DFT results

Formula & Space group & System & Theory & Remark & Result & experimental value \\
\hline
Au2MnF6 & P42/mnm & - & PBE+U & - & maximum spin magnetic moment on a single atom 4.150 μ_B & - \\
Nb2ZrMoO8 & Pmm2 & - & GGA-PBE & - & maximum spin magnetic moment on a single atom 1.506 μ_B & - \\
orthorhombic CoZnCrO$_4$ & Imma, orthorhombic & - & r²SCAN & - & maximum spin magnetic moment on a single atom 2.850 μ_B & - \\
cubic EuTe & Fm$\bar{3}$m, cubic & - & PBEsol+U & - & maximum spin magnetic moment on a single atom 6.858 μ_B & ordered moment = 6.94 μB (NaCl type, for Eu, extrapolated to 0 K) \\
orthorhombic Cu$_2$CoSnS$_4$ & Fmm2, orthorhombic & - & PBEsol+U & - & maximum spin magnetic moment on a single atom 2.188 μ_B & - \\
MnP-type FeP & Pnma, orthorhombic & - & LDA & - & maximum spin magnetic moment on a single atom 0.611 μ_B & ordered moment = 0.4 μB (orthorhombic MnP-type, for Fe, neutron powder diffraction) \\
tetragonal CaRuO$_2$Se & P4/mmm, tetragonal & at 15 GPa & HSE & doubtful & maximum spin magnetic moment on a single atom 0.866 μ_B & - \\
orthorhombic CrTaNbC$_3$ & Amm2, orthorhombic & spins ferromagnetic & RPBE & - & maximum spin magnetic moment on a single atom 2.031 μ_B & - \\
orthorhombic MnTe & Cmc2$_1$, orthorhombic & - & GGA-PBEsol & - & maximum spin magnetic moment on a single atom 4.031 μ_B & MnTe (NiAs type, P63/mmc): ordered moment = 5 μB (for Mn) \\
orthorhombic LaVBi$_3$ & Pbcm, orthorhombic & - & GGA-PBE & - & maximum spin magnetic moment on a single atom 1.730 μ_B & - \\
rhombohedral Cu$_2$TiSnO$_6$ & R3, rhombohedral & - & mBJ & - & maximum spin magnetic moment on a single atom 0.809 μ_B & - \\
CoCl$_2$ & - & ultrathin sheet, -1.5% uniaxial strain along a shortest lattice vector & GGA-PBEsol & - & maximum spin magnetic moment on a single atom 2.464 μ_B; E$_{strain}$ 0.166 meV atom⁻¹; uniaxial membrane stress (negative in compression) -0.108 N/m & - \\
SrP2V2O8 & R-3 & - & r²SCAN & - & maximum spin magnetic moment on a single atom 2.460 μ_B & - \\
Rb2MnTe2 & Ibam & - & GGA-PBEsol & - & maximum spin magnetic moment on a single atom 4.068 μ_B & - \\
KNaFeF4 & Amm2 & on the lattice of KNaMnF4 & GGA-PBEsol & - & maximum spin magnetic moment on a single atom 3.470 μ_B & - \\
tetragonal MnNi$_9$Si$_2$ & P4/mmm, tetragonal & - & GGA-PBE & - & maximum spin magnetic moment on a single atom 3.190 μ_B & - \\